Simulation summary

With HSE06+D3, we obtain for Ge$_{3}$NaP$_{3}$ (space group Pmc2$_{1}$) a calculated energy band gap of 1.69 eV. In experiments on it, the optical gap is 2.06 eV (at an unstated temperature, by diffuse reflectance).
With DD-r²SCANH with spin-orbit coupling, we obtain for cubic double perovskite Ba$_{2}$MgO$_{6}$W (geometry optimized with r2SCAN) a calculated energy band gap of 5.24 eV.